First-principles data

With r²SCAN, we obtain for TaMo4 (R-3m, no. 166) (remark: without LO-TO splitting) a maximum zone-center phonon frequency (no LO-TO splitting) of 247 1/cm.
With HSEsol, we obtain for CuAl4InO8 (R3m) (on the lattice of CuAl4GaO8) (remark: without LO-TO splitting) a maximum zone-center phonon frequency (no LO-TO splitting) of 832 1/cm.
Calculations on CrSi2 (Fddd) (+3% biaxial strain in the (001) plane, other dimensions held) with PET-OMat-S (machine-learned potential) (remark: without LO-TO splitting) yield a maximum zone-center phonon frequency (no LO-TO splitting) of 457 1/cm. In experiments on CrSi2 (P6222), the highest zone-centre phonon is 456 cm⁻¹ (the highest Raman-active mode, at 295 K, by Raman spectroscopy, on a single crystal).
Calculations on MoCo3Si4 (R3) with PET-OMat-S (machine-learned potential) (remark: without LO-TO splitting) yield a maximum zone-center phonon frequency (no LO-TO splitting) of 445 1/cm.
Calculations on Sn2Se (P63/mmc, no. 194) with MACE-MPA-0 (machine-learned potential) (remark: without LO-TO splitting) yield a maximum zone-center phonon frequency (no LO-TO splitting) of 128 1/cm.
Calculations on PbSe (lead(II) selenide) (R3m, no. 160) with GGA-PBEsol (remark: without LO-TO splitting) yield a maximum zone-center phonon frequency (no LO-TO splitting) of 159 1/cm.
Calculations on Be4ZrTi (Immm, no. 71) (+0.5% biaxial strain parallel to (001)) with r²SCAN (remark: without LO-TO splitting) yield a maximum zone-center phonon frequency (no LO-TO splitting) of 637 1/cm.
With r²SCAN, we obtain for La2AgAuIn2Ga4 (C2, no. 5) (-0.8% biaxial strain parallel to (001)) (remark: without LO-TO splitting) a maximum zone-center phonon frequency (no LO-TO splitting) of 228 1/cm.
Calculations on half-Heusler MgPtSb (F-43m, no. 216) (biaxially strained by +1% in the (110) plane, cell otherwise fixed) with PET-OMat-S (machine-learned potential) (remark: without LO-TO splitting) yield a maximum zone-center phonon frequency (no LO-TO splitting) of 218 1/cm.
Calculations on CsIrS2 (R-3m, no. 166) with vdW-DF-cx (remark: without LO-TO splitting) yield a maximum zone-center phonon frequency (no LO-TO splitting) of 344 1/cm.
With GGA-PBEsol, we obtain for Cs2RuClBr5 (I4mm) (remark: without LO-TO splitting) a maximum zone-center phonon frequency (no LO-TO splitting) of 300 1/cm.
With r²SCAN, we obtain for La4Y2O9 (P-3m1) (remark: without LO-TO splitting) a maximum zone-center phonon frequency (no LO-TO splitting) of 566 1/cm.
Calculations on Ga2AlBAs4 (P-42m, no. 111) with PET-OMat-S (machine-learned potential) (remark: without LO-TO splitting) yield a maximum zone-center phonon frequency (no LO-TO splitting) of 513 1/cm.
With PET-OMAD-S (machine-learned potential), we obtain for RhAlCu4 (P4/mmm, no. 123) (remark: without LO-TO splitting) a maximum zone-center phonon frequency (no LO-TO splitting) of 308 1/cm.
Calculations on SrZnO2 (strontium zinc oxide) (R-3m, no. 166) with rigid-ion Morse (force field) (remark: doubtful: it relaxed to a cell whose proportions differ from the given one's by over 8%; without LO-TO splitting) yield a maximum zone-center phonon frequency (no LO-TO splitting) of 792 1/cm.
Calculations on Co2RuSn (Fm-3m, no. 225) with GGA-PBEsol (remark: without LO-TO splitting) yield a maximum zone-center phonon frequency (no LO-TO splitting) of 225 1/cm.
With HSE12s, we obtain for Fe2P-type Pd2Ge (-3% biaxial strain parallel to (0001)) (remark: without LO-TO splitting) a maximum zone-center phonon frequency (no LO-TO splitting) of 257 1/cm.
With r²SCAN, we obtain for VN (vanadium mononitride) (P-62m, no. 189) (using the TiN cell parameters) (remark: without LO-TO splitting) a maximum zone-center phonon frequency (no LO-TO splitting) of 628 1/cm.
Calculations on SrMg2SbBi (P3m1, no. 156) with PET-OMAD-S (machine-learned potential) (remark: without LO-TO splitting) yield a maximum zone-center phonon frequency (no LO-TO splitting) of 227 1/cm.
Calculations on β-HgS (F-43m) (+3% biaxial strain in the (001) plane) with Stillinger-Weber (force field) (remark: without LO-TO splitting) yield a maximum zone-center phonon frequency (no LO-TO splitting) of 343 1/cm. In experiments on HgS (F-43m), the highest zone-centre phonon is 177 cm⁻¹ (film, optical spectra).
With PET-OMAD-S (machine-learned potential), we obtain for SrRh2GeP (I4mm, no. 107) (remark: without LO-TO splitting) a maximum zone-center phonon frequency (no LO-TO splitting) of 314 1/cm.
Calculations on AcZn2VN4 (I-42m, no. 121) with GGA-PBEsol (remark: without LO-TO splitting) yield a maximum zone-center phonon frequency (no LO-TO splitting) of 778 1/cm.
Calculations on La2Zn3 (P-3m1, no. 164) with GGA-PBEsol (remark: without LO-TO splitting) yield a maximum zone-center phonon frequency (no LO-TO splitting) of 186 1/cm.
With PET-OMat-S (machine-learned potential), we obtain for MgRuIrGa (F-43m, no. 216) (remark: without LO-TO splitting) a maximum zone-center phonon frequency (no LO-TO splitting) of 329 1/cm.